Calculated properties

Compound  Space group  Case  Method  Result  experiment
barium titanium sulfide (BaTiS<sub>3</sub>)  Cmmm, #65  -  PET-OMat-S (machine-learned potential)  atomic volume 22.9 Å3/atom  BaTiS3 (P63/mmc): volume 22.92 Å³/atom (diffraction)
SnSi<sub>5</sub> (tin silicide)  C2/m, #12  -  r2SCAN meta-GGA  atomic volume 22.3 Å3/atom  -
Ta-Pd-Cu compound TaPd<sub>2</sub>Cu  I4/mmm, #139  -  HISS+SOC  calculated electronic band gap 0.00 eV  -
Li<sub>2</sub>BaCaSbAs  C2/m, #12  -  HSE06 hybrid DFT  ΔE<sub>f</sub> -1.11 eV/atom  -
L12 NbRh<sub>3</sub>  -  +3% (110) biaxial strain  r2SCAN-L  mean density of states in a window of roughly ±0.2 eV centred on E<sub>F</sub> 0.656 states/eV per atom; mean magnitude of the group velocity on the Fermi surface 4.660 10⁵ m/s; energy difference ΔE with respect to the unstrained lattice 39.33 meV per atom; average in-plane stress (tensile positive) 13.92 GPa  -
KHBr<sub>2</sub>  R-3m, #166  -  HSE06 hybrid DFT  ΔE<sub>f</sub> -1.12 eV/atom  -
CdMg<sub>2</sub>SeTe<sub>2</sub>  I-4m2, #119  -  DFT (PBEsol)  hole effective mass m<sub>h</sub>* harmonically averaged over directions 0.327 m₀; modulus of rigidity (Hill average) 13.32 GPa; Hill-averaged Young's modulus 36.07 GPa; C11 64.63 GPa; C12 27.00 GPa  -
cubic zirconia  -  -  DFT (PBEsol)  lowest optical phonon frequency at Γ (imaginary shown as negative) 247.4 cm^-1  -
LaZnPO  R-3m, #166  ε_[11-20] = -4.5%, uniaxial  DFT (PBEsol)  atomic volume 17.6 Å3/atom  -
MoRuIrO<sub>6</sub> (molybdenum ruthenium iridium oxide)  P3m1, #156  -1% (0001) biaxial strain  HSE12s  atomic volume 9.3 Å3/atom  -
Ca2MnN2  C2/m  -  r2SCAN+rVV10  maximum local spin moment 2.186 μ_B  -
SnSi2  Imma  -  r2SCAN meta-GGA  atomic volume 24.3 Å3/atom  -